DFT results

crystal & symmetry & system & measured & functional & result \\
\hline
AlGaCu$_{2}$Te$_{2}$S$_{2}$ & C2, no. 5 & - & - & derived from AMSET without the carriers' screening of phonons (r2SCAN's bands fitted to HSE06's, with spin-orbit coupling), and from the phonons' Boltzmann equation (r2SCAN) & peak figure of merit with electrons at 900 K for the lattice scaled from 300 K 0.54 \\
AlCdSbS & R3m, no. 160 & - & - & HSE06+D3 & volume 26.2 Å³/atom \\
dibarium silicide (Ba$_{2}$Si) & Pnma, no. 62 & - & formation enthalpy = -107 kJ/mol (powder, Knudsen effusion vapour pressures) & DFT-r2SCAN & formation energy -0.45 eV/atom \\
GaAgCa$_{2}$Te$_{4}$ & I-42m, no. 121 & - & - & HSE06 with spin-orbit coupling & excess of the least direct gap over the band gap by HSE06 with spin-orbit coupling 0.07 eV; narrowing of HSE06's band gap by spin-orbit coupling 0.22 eV \\
YIn(PO4)2 & I-4m2 & - & - & DFT-r2SCAN & magnetic moment 0.00 μB/atom \\
In$_{4}$Sb$_{3}$Se & I-42m, no. 121 & (100)-oriented surface & - & r2SCAN+rVV10 & surface energy 0.40 J/m2 \\
AuPtEr$_{2}$ & Pmc2$_{1}$, no. 26 & - & - & DFT-r2SCAN & formation energy -1.22 eV/atom \\
(H3O)2TiF6 & P321 & (0001) surface & - & r2SCAN+rVV10 & surface energy 0.09 J/m2 \\